We ran r2SCAN+rVV10 on AgAu(SeO4)2 in P1 and found that its calculated least direct gap is 1.39 eV.

We ran HSE06 on orthorhombic CdBa$_2$As$_2$ in Cmc2$_1$ and found that its calculated least direct gap is 1.02 eV.

We ran HSE06 on orthorhombic Hg$_2$AsI in Pmma and found that its calculated least direct gap is 1.01 eV.

When PbI2 (hexagonal, P-3m1) is measured, the band gap is 2.32 eV (298 K). When monoclinic PbI$_2$ in C2/m is calculated with HSE06, the calculated least direct gap is 2.97 eV.

We ran HSE06 on K2AgAsBr6 in Fm-3m and found that its calculated least direct gap is 2.63 eV.

We ran HSE06 on monoclinic SbNF$_8$ in Cm and found that its calculated least direct gap is 4.75 eV.

We ran r²SCAN on orthorhombic PdNa$_2$As$_2$ in Cmcm and found that its calculated least direct gap is 0.62 eV.

In experiments on Bi2S3 (Pnma), the smallest direct gap is 1.7 eV (electrodeposited film). We ran HSE06 on trigonal Bi$_2$S$_3$ in P-3m1 and found that its calculated least direct gap is 1.37 eV.

We ran HSE06 on rhombohedral AcYFr$_2$S$_4$ in R-3m and found that its calculated least direct gap is 3.53 eV.

When tetragonal Pb$_2$CaO$_3$ in I4/mmm is calculated with HSE06, the calculated least direct gap is 2.09 eV.

When trigonal Mo$_2$AlTlO$_8$ in P-3m1 is calculated with r2SCAN+rVV10, the calculated least direct gap is 4.22 eV.

As measured, Mo3Zn2O8 (P63mc) has a smallest direct gap of 1.9 eV (single crystal, photoelectrochemical photocurrent spectrum). We ran r2SCANh on hexagonal Mo$_3$Zn$_2$O$_8$ in P6$_3$mc and found that its calculated least direct gap is 2.72 eV and its density is 6.41 g/cm³.

We ran HSE06 on cubic CuBiCs$_2$Br$_6$ in Fm-3m and found that its calculated least direct gap is 2.83 eV.

We ran HSE06 on orthorhombic GaI in Cmcm and found that its calculated least direct gap is 2.04 eV.

When PbCl2 (Pnma) is measured, the band gap is 4.86 eV (orthorhombic, 5 K, from n=1 and n=2 excitons, assumed hydrogenic, exciton series). We ran r2SCAN+rVV10 on orthorhombic PbCl$_2$ and found that its calculated least direct gap is 3.60 eV.

We ran HSE06 on MnCl3 in R-3c and found that its calculated least direct gap is 0.40 eV.

Experiment gives NbSmO4 (monoclinic fergusonite, C2/c) a band gap of 4.95 eV (powder, UV-vis diffuse reflectance). When monoclinic NbSmO$_4$ in P2$_1$/c is calculated with HSE06 (remark: 4f levels left out), the calculated least direct gap is 4.93 eV.

We ran r2SCAN+rVV10 on monoclinic NaSbO$_2$ in C2/c and found that its calculated least direct gap is 1.68 eV.

We ran HSE06 on monoclinic LiPH$_2$S$_2$ in C2/m and found that its calculated least direct gap is 3.62 eV.

We ran HSE06 on NaZn2ScO4 in P-3m1 and found that its calculated least direct gap is 3.73 eV, its density is 4.61 g/cm³ and its energy above competing phases is 20 meV/atom.

We ran r²SCAN on ScGa3O6 in Pna21 and found that its calculated least direct gap is 3.56 eV.

When monoclinic BiBaO$_3$ in C2/m is calculated with HSE06, the calculated least direct gap is 1.77 eV.

When monoclinic LiH$_2$PO$_4$ in Cc is calculated with HSE06, the calculated least direct gap is 7.53 eV.

We ran HSE06 on K2NaAuO2 in Ibam and found that its calculated least direct gap is 3.24 eV.